ScGaN2 (space group P3m1), (11-20) surface, 10.1 Å thick
functional: r²SCAN
nearest-neighbor distance averaged over all atoms: 1.951 Å
slab thickness d between the centres of the outermost atoms: 8.676 Å
separation of the closest pair of atoms: 1.859 Å

GeSb2Se2Te2, As-for-Te substitution (AsTe) (site 1 of 2) in a sheet, substituted fraction x = 1/8
functional: DFT-LDA
remark: doubtful: it includes the strain energy of another functional's geometry
substitution energy: 0.53 eV

Au2AgSn (space group P-6m2), Bi-for-Sn substitution (BiSn), substituted fraction x = 1/8
functional: DFT-LDA
density of states within about 0.4 eV of the Fermi energy: 0.457 states/eV per atom

KGeI3 (space group R3m)
functional: rSCAN
hole effective mass mh* harmonically averaged over directions: 0.225 m_e

Cd2SeS (space group Pmn2_1), (1 0 0) surface, 8.6 Å thick
functional: AM05
EA: 4.04 eV

Nb3TiN4 (space group P-6m2), C substituting for N (next to 6 Nb), 25% C
functional: WC
density of states within about 0.4 eV of the Fermi energy: 0.526 states/eV per atom

zincblende GaN (space group F-43m), (1 1 0) surface, 9.5 Å thick
functional: GGA-PBE
EA: 4.12 eV
experiment: GaN (P63mc): electron affinity 4.1 eV

Cs2Cd2I5Br (space group I4/mmm)
functional: r²SCAN
formation energy per atom: -1.31 eV/atom

ZnAl (space group R-3m), (11-20) surface, 4.3 Å thick
functional: GGA-PBE
remark: doubtful: the k-mesh, or the interpolation on it, may be too coarse
density of states within about 0.2 eV of the Fermi energy: 0.425 states/eV per atom

Sc5InN6 (space group C2/m)
functional: r²SCAN
hole effective mass mh* harmonically averaged over directions: 0.413 m_e

PdTeSe (space group C2/m), (0 1 0) surface, 4.0 Å thick
functional: RPBE
density of states within about 0.2 eV of the Fermi energy: 0.618 states/eV per atom

CoFe (space group Cmmm), (0 1 0) surface, 8.0 Å thick
functional: GGA-PBEsol
net magnetization: 2.26 μB per atom

LaPtInSi2 (space group Pmm2), Ge-for-Si substitution (GeSi) (site 3 of 4), doped with 12.5% germanium
functional: GGA-PBE
density of states within about 0.4 eV of the Fermi energy: 0.355 states/eV per atom

Ag3In2 (space group R-3m)
functional: GGA-PBE
mean atomic volume: 20.6 Å^3/atom

CdZn4S5 (space group R3m), (11-20) surface, 7.7 Å thick
functional: RPBE
EA: 3.55 eV

SnPb2S3 (space group I4/mmm), (1 1 0) surface, 11.9 Å thick
functional: GGA-PBE
specific surface energy: 0.11 J m⁻²

rhombohedral ZnIn2S4 (space group R3m)
functional: MACE-MPA-0+D3(BJ) (machine-learned potential)
mean atomic volume: 22.7 Å^3/atom
experiment: volume 22.65 Å³/atom (diffraction)

NaInS2 (space group R-3m), Se-for-S substitution (SeS), substituted fraction x = 1/14
functional: PBE+D3
remark: doubtful: it includes the strain energy of another functional's geometry
substitution energy: 0.15 eV

Be4Se3S (space group P-43m)
functional: optB88-vdW
mean atomic volume: 16.7 Å^3/atom

Hf2ZrSe6 (space group P-3m1), neutral Se vacancy (VSe) (site 1 of 3), calculated in a cell of 36 atoms
functional: PBE+D3(BJ)
mean outward displacement of first-shell atoms from the defect site: 0.056 Å
maximum atomic displacement in the host lattice: 0.057 Å

Zr2Fe (space group I4/mcm), (1 0 1) surface, 10.4 Å thick
functional: r²SCAN+rVV10
density of states within about 0.2 eV of the Fermi energy: 1.093 states/eV per atom

Pb2MgSeTe2 (space group I4mm), (1 1 0) surface, 9.4 Å thick
functional: r²SCAN
specific surface energy: 0.24 J m⁻²

PtCdAl4 (space group R-3m)
functional: GGA-PBEsol
mean atomic volume: 18.6 Å^3/atom

HgCd2S2Se (space group P3m1), (11-20) surface, 8.5 Å thick
functional: DFT-LDA
theoretical band-gap energy: 1.06 eV